With DFT (PBEsol), we obtain for Ti2V3Cu [No. 166] an elastic constant C33 of 311.1 GPa, an elastic constant C44 of 78.29 GPa, a Poisson's ratio (Hill average) of 0.304, a longitudinal speed of sound in a polycrystal of 6.544 km/s, a transverse speed of sound in a polycrystal of 3.472 km/s and an elastic Debye temperature of 479.2 K.
With DFT (PBEsol), we obtain for Mg3PtPd8 [No. 166] an elastic constant C33 of 253.5 GPa, an elastic constant C44 of 21.28 GPa, a Poisson's ratio (Hill average) of 0.377, a longitudinal speed of sound in a polycrystal of 4.623 km/s, a transverse speed of sound in a polycrystal of 2.055 km/s and an elastic Debye temperature of 270.2 K.
Calculations on Mg3Cu2In2 [No. 166] with DFT (r2SCAN) yield an elastic constant C33 of 80.72 GPa, an elastic constant C44 of 27.01 GPa, a Poisson's ratio (Hill average) of 0.321, a longitudinal speed of sound in a polycrystal of 4.190 km/s, a transverse speed of sound in a polycrystal of 2.151 km/s and an elastic Debye temperature of 268.6 K.
With DFT (r2SCAN), we obtain for Mg2Cd2S3Te [No. 160] an elastic constant C33 of 88.67 GPa, an elastic constant C44 of 14.09 GPa, a Poisson's ratio (Hill average) of 0.354, a longitudinal speed of sound in a polycrystal of 4.419 km/s, a transverse speed of sound in a polycrystal of 2.102 km/s and an elastic Debye temperature of 236.0 K.
With DFT (PBEsol), we obtain for Rh5GaP [No. 123] an elastic constant C33 of 345.4 GPa, an elastic constant C44 of 99.53 GPa, a Poisson's ratio (Hill average) of 0.333, a longitudinal speed of sound in a polycrystal of 5.895 km/s, a transverse speed of sound in a polycrystal of 2.953 km/s and an elastic Debye temperature of 411.7 K.
With DFT (PBEsol), we obtain for GeWF6 [No. 148] an elastic constant C33 of 37.23 GPa, an elastic constant C44 of 21.34 GPa, a Poisson's ratio (Hill average) of 0.201, a longitudinal speed of sound in a polycrystal of 2.177 km/s, a transverse speed of sound in a polycrystal of 1.332 km/s and an elastic Debye temperature of 175.5 K.
Calculations on Zr2CuAs2 [No. 194] with hybrid DFT (HSE06) yield an elastic constant C33 of 155.0 GPa, an elastic constant C44 of 82.32 GPa, a Poisson's ratio (Hill average) of 0.304, a longitudinal speed of sound in a polycrystal of 5.334 km/s, a transverse speed of sound in a polycrystal of 2.829 km/s and an elastic Debye temperature of 360.4 K.
Calculations on CO2 [No. 136] with vdW-DF-cx yield an elastic constant C33 of 7.17 GPa, an elastic constant C44 of 5.10 GPa and a Poisson's ratio (Hill average) of 0.283. As measured, CO2 (Pa-3) has a Poisson's ratio of 0.26 (80 K).
Calculations on Rh2Ga2Sn [No. 164] with DFT (r2SCAN) (remark: doubtful) yield an elastic constant C33 of 259.7 GPa.
Calculations on LaCrH6 [No. 166] with hybrid DFT (HSE06) (remark: not the ground state) yield an elastic constant C33 of 71.91 GPa, an elastic constant C44 of 30.26 GPa, a largest spin moment on one atom of 2.227 μB, a Poisson's ratio (Hill average) of 0.242, a longitudinal speed of sound in a polycrystal of 5.052 km/s and a transverse speed of sound in a polycrystal of 2.948 km/s.
Calculations on HfNbSe3Te [P3m1] with rVV10 yield an elastic constant C33 of 47.88 GPa, an elastic constant C44 of 13.12 GPa and a Poisson's ratio (Hill average) of 0.235.
With hybrid DFT (HSE06), we obtain for YNi4GaAl2 [No. 166] an elastic constant C33 of 167.5 GPa, an elastic constant C44 of 62.40 GPa, a Poisson's ratio (Hill average) of 0.278, a longitudinal speed of sound in a polycrystal of 5.698 km/s, a transverse speed of sound in a polycrystal of 3.160 km/s and an elastic Debye temperature of 431.1 K.
With DFT (r2SCAN), we obtain for Ti2WP2 [No. 127] (cell parameters taken from Ti2WB2) an elastic constant C33 of 555.4 GPa, an elastic constant C44 of 256.5 GPa, a Poisson's ratio (Hill average) of 0.287, a longitudinal speed of sound in a polycrystal of 8.506 km/s, a transverse speed of sound in a polycrystal of 4.645 km/s and an elastic Debye temperature of 683.6 K.
With DFT (PBEsol), we obtain for CsHgTlCl6 [No. 149] an elastic constant C33 of 15.10 GPa, an elastic constant C44 of 5.63 GPa, a Poisson's ratio (Hill average) of 0.374, a longitudinal speed of sound in a polycrystal of 2.263 km/s, a transverse speed of sound in a polycrystal of 1.016 km/s and an elastic Debye temperature of 105.0 K.
With HSE03, we obtain for W3Ag2Ni [No. 123] an elastic constant C33 of 293.7 GPa, an elastic constant C44 of 110.2 GPa, a Poisson's ratio (Hill average) of 0.360, a longitudinal speed of sound in a polycrystal of 4.545 km/s, a transverse speed of sound in a polycrystal of 2.126 km/s and an elastic Debye temperature of 288.1 K.
With hybrid DFT (HSE06), we obtain for Hf4Ru5Zn [No. 123] an elastic constant C33 of 393.6 GPa, an elastic constant C44 of 88.94 GPa, a Poisson's ratio (Hill average) of 0.267, a longitudinal speed of sound in a polycrystal of 5.196 km/s, a transverse speed of sound in a polycrystal of 2.930 km/s and an elastic Debye temperature of 383.9 K.
Calculations on K2NaSbO4 [No. 82] with DFT (PBEsol) yield an elastic constant C33 of 25.18 GPa, an elastic constant C44 of 13.03 GPa, a Poisson's ratio (Hill average) of 0.375, a longitudinal speed of sound in a polycrystal of 3.521 km/s, a transverse speed of sound in a polycrystal of 1.573 km/s and an elastic Debye temperature of 200.4 K.
Calculations on Nb5Se2 [I4/mmm] with rVV10 yield an elastic constant C33 of 80.94 GPa, an elastic constant C44 of 4.81 GPa and a Poisson's ratio (Hill average) of 0.354.
Calculations on LaCu2Ga2 [No. 129] with DFT (PBEsol) yield an elastic constant C33 of 117.2 GPa, an elastic constant C44 of 36.57 GPa, a Poisson's ratio (Hill average) of 0.344, a longitudinal speed of sound in a polycrystal of 4.324 km/s, a transverse speed of sound in a polycrystal of 2.111 km/s and an elastic Debye temperature of 270.3 K.
Calculations on Lu2AsTe [No. 194] with DFT (r2SCAN) yield an elastic constant C33 of 138.7 GPa, an elastic constant C44 of 69.01 GPa, a Poisson's ratio (Hill average) of 0.229, a longitudinal speed of sound in a polycrystal of 4.037 km/s, a transverse speed of sound in a polycrystal of 2.393 km/s and an elastic Debye temperature of 269.7 K.
With rev-vdW-DF2, we obtain for In2Zn2O5 [P-3m1] an elastic constant C33 of 68.70 GPa and an elastic constant C44 of 14.01 GPa.
Calculations on Y2CF2 [No. 164] with DFT (r2SCAN) yield an elastic constant C33 of 185.7 GPa, an elastic constant C44 of 87.15 GPa, a Poisson's ratio (Hill average) of 0.249, a longitudinal speed of sound in a polycrystal of 6.627 km/s, a transverse speed of sound in a polycrystal of 3.830 km/s and an elastic Debye temperature of 516.8 K.
Calculations on GaAl4BAs6 [P3m1] with DFT (PBEsol) yield an elastic constant C33 of 162.2 GPa, an elastic constant C44 of 37.68 GPa, a Poisson's ratio (Hill average) of 0.267, a Vickers hardness (empirical estimate) of 6.347 GPa, a longitudinal speed of sound in a polycrystal of 5.658 km/s and a transverse speed of sound in a polycrystal of 3.189 km/s.
Calculations on PdHgF6 [No. 148] with DFT (PBEsol) yield an elastic constant C33 of 55.59 GPa, an elastic constant C44 of 22.21 GPa, a Poisson's ratio (Hill average) of 0.327, a longitudinal speed of sound in a polycrystal of 2.707 km/s, a transverse speed of sound in a polycrystal of 1.373 km/s and an elastic Debye temperature of 190.5 K.